Formula  Symmetry  Case  Method  Remark  Result  lab value
layered hexagonal (held flat) AlN with Mg on 12.5% of the cation sites and Mo on 4.17% of the cation sites  -  stress-free, one quasi-random Al40Mg6Mo2N48 cell  DFT (PBEsol)  not checked against measurements  lattice parameter a 3.339 Å; c-axis length 4.202 Å  -
Zn/Ti co-doped rocksalt AlN with 16.7% Zn and 16.7% Ti on the cation sites  -  stress-free, Al32Zn8Ti8N48 SQS supercell, one configuration  DFT (PBEsol)  not checked against measurements  lattice parameter a 4.127 Å  -
wurtzite-type GaN with magnesium substituted on 4.17% and niobium on 2.08% of the cation sites  -  stress-free, Ga45Mg2NbN48 SQS supercell, one configuration  hybrid DFT (HSE06)  not checked against measurements  lattice parameter a 3.198 Å; c-axis length 5.186 Å  -
intermetallic Y5Pt3  P63/mcm  -  DFT (r2SCAN)  -  lattice parameter a 8.451 Å; unit cell dimension c 6.190 Å  -
wurtzite AlN with Be on 12.5% of the cation sites and Hf on 12.5% of the cation sites  -  stress-free, one quasi-random Al36Be6Hf6N48 cell  DFT (r2SCAN)  not checked against measurements  lattice parameter a 3.157 Å; c-axis length 4.919 Å  -
RP-phase Sr5Ti4O13  -  (001) film clamped to the lattice of SrMoO3, space group Cmc21, the ideal Ruddlesden-Popper cell's axes a ≤ b  r2SCAN+rVV10  not checked against measurements  lattice parameter a 3.961 Å; b 3.961 Å; cell length c 35.467 Å; unit-cell volume per formula unit (V/Z) 278.23 Å³; mean interoctahedral B–X–B bond angle 173.6 deg  -
wurtzite GaN doped with 41.7% Sc on the cation sites  -  (0001) film, equibiaxial strain +3%, one SQS realization, cell contents Ga28Sc20N48  DFT (r2SCAN)  not checked against measurements  lattice parameter a 3.437 Å; c-axis length 4.986 Å  -
wurtzite GaN doped with 16.7% Yb on the cation sites  -  stress-free, Ga40Yb8N48 SQS supercell, one configuration  DFT (PBEsol)  not checked against measurements  lattice parameter a 3.275 Å; c-axis length 5.240 Å  -
intermetallic HfRh3  Pm-3m  -  DFT (PBEsol)  -  lattice parameter a 3.8951 Å  a = 3.912 Å (experimental value quoted from earlier work)
delafossite palladium cobaltate  R-3m  -  DFT (r2SCAN)  -  a (hexagonal axes) 2.825 Å; c-axis length of the hexagonal unit cell 17.744 Å  -
Sr-doped, O-deficient anatase TiO2 (1 Sr_Ti + 1 V_O in 16 f.u.)  -  lowest-energy configuration found, zero stress, space group Pm, axes of the ideal anatase cell with a ≤ b  DFT-LDA  not checked against measurements  lattice parameter a 3.722 Å; b 3.751 Å; cell length c 9.944 Å; unit-cell volume per formula unit (V/Z) 34.71 Å³; max(abs(α − 90°), abs(β − 90°), abs(γ − 90°)) 0.3 deg  -
RuAl  Pm-3m  under a constant hydrostatic tension of 2 GPa  RPBE  -  lattice parameter a 3.031 Å  RuAl (Pm-3m) at ambient pressure: a = 2.992 Å (quoted from Fleischer et al.)
FE-phase ZrO2 (Pca21) with [Sr] = 6.25% of cation sites, compensating [V_O] = 3.12% of O sites and the dopants filling consecutive cation c-planes one by one  -  Zr30Sr2O62 cell at its equilibrium lattice parameters  r2SCAN+rVV10  not checked against measurements  lattice parameter a 5.275 Å; lattice parameter b 5.086 Å; c-axis length 5.133 Å  -
polar Pca2₁ phase of HfO2 with 6.25 cat.% Al and compensating vacancies on 1.56% of O sites  -  stress-free, Hf30Al2O63 SQS supercell, one configuration  r2SCAN+rVV10  not checked against measurements  lattice parameter a 5.223 Å; lattice parameter b 4.998 Å; c-axis length 5.033 Å  -
wurtzite ZnO doped with 8.33% Mn on the cation sites  -  stress-free, Zn44Mn4O48 SQS supercell, one configuration  r2SCAN+rVV10  not checked against measurements  lattice parameter a 3.236 Å; c-axis length 5.211 Å  -
calcium and germanium co-doped AlN, hexagonal BN-like polymorph with planarity enforced, 12.5% and 12.5% of cation sites respectively  -  stress-free, Al36Ca6Ge6N48 SQS supercell, one configuration  DFT-LDA  not checked against measurements  lattice parameter a 3.360 Å; c-axis length 4.240 Å  -
polar orthorhombic (Pca21) ZrO2 with Ti on 12.5% of the cation sites  -  (111) film at -2% biaxial strain, one quasi-random Zr28Ti4O64 cell  DFT-LDA  not checked against measurements  lattice parameter a 5.139 Å; lattice parameter b 4.935 Å; c-axis length 4.963 Å  -
intermetallic ScNi2Ga  Fm-3m  -  RPBE  -  lattice parameter a 6.112 Å  a = 6.025 Å
silicon-doped HfO2 in the polar Pca2_1 phase, Si on 6.25% of cation sites  -  (111) film, equibiaxial strain +1%, one SQS realization, cell contents Hf30Si2O64  DFT (PBEsol)  not checked against measurements  lattice parameter a 5.298 Å; lattice parameter b 4.996 Å; c-axis length 5.019 Å  -
polar orthorhombic (Pca21) ZrO2 with Gd on 6.25% of the cation sites and compensating vacancies on 1.56% of the O sites  -  stress-free, one quasi-random Zr30Gd2O63 cell  DFT-LDA  not checked against measurements  lattice parameter a 5.216 Å; lattice parameter b 5.043 Å; c-axis length 5.073 Å  -
polar Pca2₁ phase of HfO2 with 3.12 cat.% Sr and compensating vacancies on 1.56% of O sites  -  (111) film, equibiaxial strain -1%, one SQS realization, cell contents Hf31SrO63  DFT-LDA  not checked against measurements  lattice parameter a 5.171 Å; lattice parameter b 4.965 Å; c-axis length 5.002 Å  -
palladium arsenide Pd2As  P-62m  -  DFT (r2SCAN)  -  lattice parameter a 6.662 Å; unit cell dimension c 3.661 Å  a = 6.62, c = 3.6 Å (β, Fe2P type (C22))
polar orthorhombic (Pca21) ZrO2 with La on 6.25% of the cation sites, Al on 6.25% of the cation sites and compensating vacancies on 3.12% of the O sites  -  stress-free, one quasi-random Zr28La2Al2O62 cell  hybrid DFT (HSE06)  not checked against measurements; the polar phase is strongly distorted  lattice parameter a 5.281 Å; lattice parameter b 5.095 Å; c-axis length 5.120 Å  -
zinc blende AlN with O on 6.25% of the anion sites and compensating vacancies on 2.08% of the cation sites  -  stress-free, Al47N45O3 cell  r2SCAN+rVV10  not checked against measurements  lattice parameter a 4.361 Å  -